First-principles data

Formula & Symmetry & Case & Theory & Result & observed \\
\hline
monoclinic Ba4RhAsBr2 & P2/m & - & WC & V/N 34.7 Å³/atom & - \\
trigonal ZrSn2S3Se3 & P3m1 & - & PET-OMat-S+D3(BJ) (machine-learned potential) & polycrystalline shear modulus in the Voigt-Reuss-Hill approximation 20.04 GPa; isotropic Young's modulus in the Voigt–Reuss–Hill (VRH) scheme 50.21 GPa; elastic modulus C11 113.1 GPa; elastic modulus C12 31.21 GPa; elastic modulus C13 11.09 GPa; elastic modulus C33 32.78 GPa & - \\
antifluorite sodium telluride & - & - & HSE06 & calculated band gap 2.91 eV & - \\
tetragonal PtCuAl6 & P4/mmm & - & MACE-MPA-0 (machine-learned potential) & K0 113 GPa & - \\
tetragonal Cs2POF5 & I4mm & - & GGA-PBEsol & polycrystalline shear modulus in the Voigt-Reuss-Hill approximation 6.71 GPa; isotropic Young's modulus in the Voigt–Reuss–Hill (VRH) scheme 17.99 GPa; elastic modulus C11 27.10 GPa; elastic modulus C12 14.37 GPa; elastic modulus C13 14.53 GPa & - \\
tetragonal InGa2AsBi2 & I-4m2 & - & MS-B86bl & calculated band gap 0.00 eV & - \\
cubic indium nitride & F-43m & +1.6% equibiaxial strain in (001) & optB88-vdW & V/N 16.2 Å³/atom & unstrained InN (P63mc): volume = 15.39 Å³/atom (diffraction) \\
LiC2S2 & C2/m & - & HSE06 & calculated band gap 1.83 eV & - \\